Ca3Pd2 [Immm, orthorhombic] (same cell size and shape as Ca3Ag2) was studied in r2SCAN meta-GGA, where its density of states N(E) averaged over approximately E_F ± 0.2 eV equals 0.523 states/eV per atom, its Drude ħω_p (rms average over x, y and z) equals 4.072 eV and its direction-averaged ρλ equals 18.48 10⁻¹⁶ Ω m².
kesterite Cu2ZnGeS4 [I-4, tetragonal] (-3% biaxial strain parallel to (110)) was studied in PBE0-1/3, where its calculated lowest direct band-gap energy E_dir equals 3.457 eV. Experiment gives unstrained Cu2ZnGeS4 (I-4) a band gap of 2.07 eV (300 K, optical transmission).
WTi4 [C2/m] (on the lattice of WMo4) was studied in HSE06 hybrid DFT, where its density of states N(E) averaged over approximately E_F ± 0.2 eV equals 0.820 states/eV per atom.
Within DFT (PBEsol), MgIrGa [I4mm, tetragonal] (remark: doubtful: differences from other cells or methods may come from unequal k-meshes, smearings or other settings; without LO-TO splitting) is found to have a highest Γ-point phonon frequency of 322 cm-1.
Within r²SCAN+D3(BJ), H5NBr2 [Imm2] (at 2 GPa) is found to have a calculated electronic band gap of 5.29 eV.
Within r2SCAN meta-GGA, ZrSnSe4 [C2/m, monoclinic] (same cell size and shape as ZrTiSe4) is found to have a density of states N(E) averaged over approximately E_F ± 0.2 eV of 0.159 states/eV per atom.
Within DFT (PBEsol), MgV2O6 [C2/m, monoclinic] (-3.6% [100] uniaxial strain, lateral dimensions fixed) (remark: doubtful: a label or description may not fit the structure that was computed) is found to have a mean nearest-neighbour distance of 1.730 Å, a shortest bond length from Mg to its first coordination sphere of 2.002 Å and a distance from magnesium to the furthest atom in its first coordination sphere of 2.185 Å.
Within HSE06 hybrid DFT, Ti2ZnPb [P4/mmm, tetragonal] is found to have a θ_D from elastic constants of 354.1 K.
Within r2SCAN meta-GGA, L12 MnNi3 (under uniaxial strain of -1% in the [110] direction) is found to have a net spin moment of 1.39 μB/atom. When unstrained MnNi3 (Cu3Au(L1_2) type, ordered, Pm-3m) is measured, the saturation moment per atom is 1.1 μB (extrapolated to 0 K, highest reported value).
Within DFT (PBEsol), Au2In2TeSe3 [P1] is found to have a formation enthalpy of -0.23 eV per atom.
In5PAsSb3 [R3m, rhombohedral] was studied in DFT (PBEsol), where its formation enthalpy equals -0.09 eV per atom.
Within GFN1-xTB (tight binding), NaAg4Cl5 [I4/mmm, tetragonal] (under uniaxial strain of +1.5% in the [001] direction) is found to have a lowest Γ-point phonon frequency excluding acoustic modes (imaginary reported as negative) of 15.88 cm-1.
TaCo2Ru [P4/mmm, tetragonal] was studied in DFT-LDA, where its density of states N(E) averaged over approximately E_F ± 0.4 eV equals 1.040 states/eV per atom and its mixing energy relative to TaCo3 and TaRu3 in the Pm-3m structure equals 15.12 meV atom⁻¹.
Within non-SCC DFTB (tight binding), β-cristobalite SiO2 [I-42d] (+1% uniaxial strain along [110]) is found to have an E_strained − E_unstrained of 0.214 meV atom⁻¹ and a σ (uniaxial, tension positive) of 0.489 GPa.
Within DFT-LDA, Mg2GeSiP4 [I-4, tetragonal] (remark: doubtful: it includes the strain energy of another functional's geometry) is found to have a formation enthalpy of -0.37 eV per atom.
Within r2SCAN meta-GGA, TaMn4Ru [F-43m, cubic] is found to have a length of lattice vector a of 6.630 Å, a ρ_calc of 11.44 g/cm^3 and a mean nearest-neighbour distance of 2.464 Å.